First-principles data

| Formula | Space group | Case | Functional | Remark | Result | lab value |
|---|---|---|---|---|---|---|
| Ir7Ni | Fm-3m, no. 225 | - | SCAN+rVV10 | - | density of states within about 0.2 eV of the Fermi energy 0.759 states/eV per atom; DOS spin polarization near EF -4.99 %; highest spin moment of any atom 1.136 μB | - |
| Ba2PbTe3 | P-3m1, no. 164 | (0001)-plane biaxial strain: -1% | DFT-LDA | - | calculated band gap 1.6 eV | - |
| lonsdaleite Ge | - | - | r²SCAN | - | cell volume per atom 23 Å3/atom | Ge (Fd-3m): volume 22.63 Å³/atom (298 K, diffraction) |
| NaTaF6 | P4_2/mcm, no. 132 | - | GGA-PBEsol | doubtful | mean distance between the sodium site and the 4 closest atoms 2.340 Å | - |